We ran LDA on a 2D sheet of SnSeTe and found that its density of states within about 0.2 eV of the Fermi level is 0.409 states/eV per atom.
When Sc₂AuSn (space group No. 216) is calculated with PBEsol, the density of states within about 0.2 eV of the Fermi level is 1.954 states/eV per atom and the mean Fermi velocity is 1.387 10⁵ m/s.
We ran PBE on Pt₃IrGeSi₃ (space group No. 6) and found that its density of states within about 0.2 eV of the Fermi level is 0.260 states/eV per atom.
We ran PBEsol on Ti₂CN (space group No. 166) (biaxially strained by +3% in the (0001) plane, cell otherwise fixed) and found that its density of states within about 0.2 eV of the Fermi level is 0.339 states/eV per atom, its mean Fermi velocity is 5.760 10⁵ m/s, its energy relative to the unstrained cell is 34.46 meV/atom and its mean in-plane stress, positive in tension is 18.32 GPa.
We ran LAK on IrMoO5 (space group Amm2) and found that its density of states within about 0.2 eV of the Fermi level is 0.245 states/eV per atom.
When Sn2SiGe3 (space group Imm2) (+1% biaxial strain in the (001) plane, other dimensions held) is calculated with rSCAN, the density of states within about 0.2 eV of the Fermi level is 0.030 states/eV per atom.
We ran PBE on NbMoS₂Se₂ (space group No. 156) ((0001)-plane biaxial strain: +0.8%) and found that its density of states within about 0.2 eV of the Fermi level is 0.479 states/eV per atom.
We ran r2SCAN on Hf₂CN (space group No. 123) and found that its density of states within about 0.2 eV of the Fermi level is 0.208 states/eV per atom and its mean Fermi velocity is 9.525 10⁵ m/s.
We ran PBEsol on SnH2 (space group I4/mmm) and found that its density of states within about 0.2 eV of the Fermi level is 0.230 states/eV per atom and its mean Fermi velocity is 10.46 10⁵ m/s.
When W2MnFe (space group P4/mmm) (on the lattice of V2MnFe) is calculated with LDA, the density of states within about 0.2 eV of the Fermi level is 1.140 states/eV per atom, the spin polarisation near the Fermi level is 26.56 % and the largest spin moment on one atom is 1.281 μB.
When NbVN₂ (space group No. 123) is calculated with PBE, the density of states within about 0.2 eV of the Fermi level is 0.795 states/eV per atom and the mean Fermi velocity is 4.506 10⁵ m/s.
We ran PBEsol on La2Co2O3Se2 (space group I4/mmm) (spins ferromagnetic) and found that its density of states within about 0.2 eV of the Fermi level is 0.601 states/eV per atom, its spin polarisation near the Fermi level is -24.36 % and its largest spin moment on one atom is 2.221 μB. Measurements on La2Co2O3Se2 (I4/mmm) find an ordered moment of 3.5 μB (for Co, at 10 K, by neutron diffraction, on a powder).